formula; space group; experiment; method; remark; result
intermetallic Li6Co7Al16; Fm-3m; -; PBEsol; -; "mass density 3.67 g/cm3; density of states at the Fermi energy 0.49 per eV per atom"
sodium calcium scandium fluoride (NaCaScF6); P3; -; r²SCAN; -; net magnetic moment μ 0.0 Bohr magnetons per atom
intermetallic LaPt; Fm-3m; -; r²SCAN+rVV10; -; "mass density 10.43 g/cm3; atomization energy per atom 6.36 eV/atom; density of states at the Fermi energy 0.514 per eV per atom"
(H3O)PbI3; R3; -; r²SCAN; -; E_form -0.7 eV/atom
intermetallic InPb; R-3m; -; anisotropic Eliashberg theory in PBEsol, with spin-orbit coupling; -; superconducting transition temperature from anisotropic Eliashberg theory including spin-orbit coupling 5.4 K
radium palladium arsenide (RaPdAs2); Cmcm; -; r²SCAN+rVV10; -; E_form -0.8 eV/atom
Ta2O5; C2/m; Ta2O5 (Amm2): band gap = 4.0 eV (powder, diffuse reflectance); r²SCAN+rVV10; -; theoretical smallest direct gap 3.57 eV
lithium yttrium silicide (LiY2Si2); P4/mbm; -; r²SCAN; -; "width of the hyperbolic energy window 0.00 eV; CIE 1976 lightness (L*) 72; minimum plasma energy over polarizations 2.49 eV"
Na2SiN2; Ibam; -; r²SCAN; -; energy above the lowest-energy combination of other phases 21 meV per atom
thallium lanthanum telluride (TlLaTe2); R-3m; -; r²SCAN+rVV10; -; "frequency of the lowest-lying optic mode at the zone centre 45 cm^-1; maximum phonon frequency ω_max 158 cm^-1"
Rb2Si2O5 (rubidium disilicate); C2/c; -; r²SCAN+rVV10; -; net magnetic moment μ 0.0 Bohr magnetons per atom
calcium gallium germanide (CaGaGe); P6_3/mmc; volume = 22.31 Å³/atom (diffraction); PBEsol; -; V/N 21 Å³/atom
barium palladium carbide (BaPdC3); P6/mmm; -; phonons alone in r²SCAN, at 300 K; -; r2SCAN electron mean free path at 300 K 16.8 nm
strontium silver iodide (Sr3Ag4I); R-3m; -; r²SCAN+rVV10; -; V/N 30 Å³/atom
potassium lithium beryllium fluoride (KLiBe2F6); I4; -; r²SCAN+rVV10; without LO-TO splitting; maximum zone-center phonon frequency (no LO-TO splitting) 960 cm^-1
silver gold oxide (AgAuO3); Cc; -; r²SCAN+rVV10; -; V/N 13 Å³/atom